Simulation summary

SiGe7 (space group P-43m) (+1.6% biaxial strain in the (111) plane) was studied in DFT (LDA) (remark: without LO-TO splitting), where its highest zone-center phonon frequency equals 383 cm⁻¹.
AlSb (space group F-43m) (on the lattice of GaSb) was studied in DFT (PBEsol) (remark: without LO-TO splitting), where its highest zone-center phonon frequency equals 322 cm⁻¹. Experimentally, unstrained AlSb (F-43m) has a highest zone-centre phonon of 319 cm⁻¹ (infrared reststrahlen reflectivity).
MgCd (space group #227) (on the lattice of LiCd) was studied in DFT (PBE) (remark: without LO-TO splitting), where its highest zone-center phonon frequency equals 293 cm⁻¹.
MgZn2O3 (space group I-4m2) (+2.4% biaxial strain in the (001) plane) was studied in DFT (PBEsol) (remark: without LO-TO splitting), where its highest zone-center phonon frequency equals 551 cm⁻¹.
Zn2Cd4Se3Te3 (space group P3m1) was studied in PET-OMAD-S (machine-learned potential) (remark: without LO-TO splitting), where its highest zone-center phonon frequency equals 214 cm⁻¹.
CdZnSeTe (space group Pmm2) (+2% biaxial strain in the (001) plane) was studied in Stillinger-Weber (force field) (remark: without LO-TO splitting), where its highest zone-center phonon frequency equals 294 cm⁻¹.
Within SevenNet-l3i5 (machine-learned potential), PbGeTi2O6 (space group P4/mmm) (remark: without LO-TO splitting) is found to have a highest zone-center phonon frequency of 787 cm⁻¹.
Within DFT (PBE), BaMg2PAs (space group #99) (remark: without LO-TO splitting) is found to have a highest zone-center phonon frequency of 363 cm⁻¹.
Within MACE-MPA-0 (machine-learned potential), Li2SrNb2Se7 (space group I4/mmm) (remark: without LO-TO splitting) is found to have a highest zone-center phonon frequency of 301 cm⁻¹.
Ba2ZrPbO6 (space group P4/mmm) was studied in PET-OMat-S (machine-learned potential) (remark: without LO-TO splitting), where its highest zone-center phonon frequency equals 685 cm⁻¹.
Within DFT (PBEsol), TiAl3-type TaGa3 (remark: without LO-TO splitting) is found to have a highest zone-center phonon frequency of 228 cm⁻¹.
Within SevenNet-0 (machine-learned potential), Pb2TiZrO6 (space group Pmm2) (remark: without LO-TO splitting) is found to have a highest zone-center phonon frequency of 714 cm⁻¹.